## Al2 Ca1 S4 in I-4, no. 82
an optimally tuned hybrid results
calculated electronic band gap: 6.11 eV
observed: Al2 Ca1 S4 (Fddd): optical gap = 4.83 eV (at 13 K, by optical absorption, on a single crystal)

## Cr1 F6 Zr1 in P-1, no. 2
r2SCAN+U results
calculated electronic band gap: 1.84 eV

## B1 Ba1 F3 O1 in P21/c, no. 14
DD-r2SCANH with spin-orbit coupling results
calculated electronic band gap: 11.98 eV

## johachidolite (CaAlB3O7)
an optimally tuned hybrid results
calculated electronic band gap: 9.02 eV

## RbBaBr3 in Pnma
HSE06 results
calculated electronic band gap: 5.64 eV

## Be2PtS3 in P42/mmc
HSE06 results
calculated electronic band gap: 2.52 eV

## rhombohedral LaGaO3 in R-3c
r2SCAN results
calculated electronic band gap: 4.44 eV
observed: LaGaO3 (orthorhombic perovskite, Pnma): band gap = 4.4 eV

## Lu2 O5 Rb1 Sc1 in C2/m, no. 12
HSE06 results
calculated electronic band gap: 4.92 eV